DFT results

Ba₃Br₅Cl in C2/c, #15 was studied in r2SCAN+rVV10, where its formation energy equals -2.61 eV/atom. Within r2SCAN, AgSbS2 in Fdd2 is found to have a volume of 22.2 Å³/atom. When AgSbS2 (C2/c) is measured, the volume is 23.17 Å³/atom (diffraction). Ca₂InGe₂ in P4/mbm, #127 was studied in r2SCAN, where its interband ε2 (0.5 eV) equals 24, its interband ε2 (0.75 eV) equals 30, its interband ε2 (1 eV) equals 24, its interband ε2 (1.25 eV) equals 29, its interband ε2 (1.5 eV) equals 20 and its interband ε2 (2 eV) equals 18. Tl₂TmF₅ in Immm, #71 was studied in r2SCAN, where its formation energy equals -3.19 eV/atom. Fe2Co3Pt in P-1 was studied in r2SCAN, where its nearest neighbours (Fe–Co) equals 2.49 Å and its nearest neighbours (Co–Pt) equals 2.51 Å. Ba₆IrN in C2/m, #12 was studied in r2SCAN+rVV10, where its elastic constant (C46) equals -3.2 GPa. SrIrN in P4₂/mmc, #131 was studied in r2SCAN, where its reflectance (450 nm) equals 42 %, its reflectance (550 nm) equals 34 %, its reflectance (633 nm) equals 58 % and its reflectance (650 nm) equals 59 %. NbV₅Cr₆ in Immm, #71 was studied in r2SCAN, where its net magnetic moment equals 0.35 μB/atom.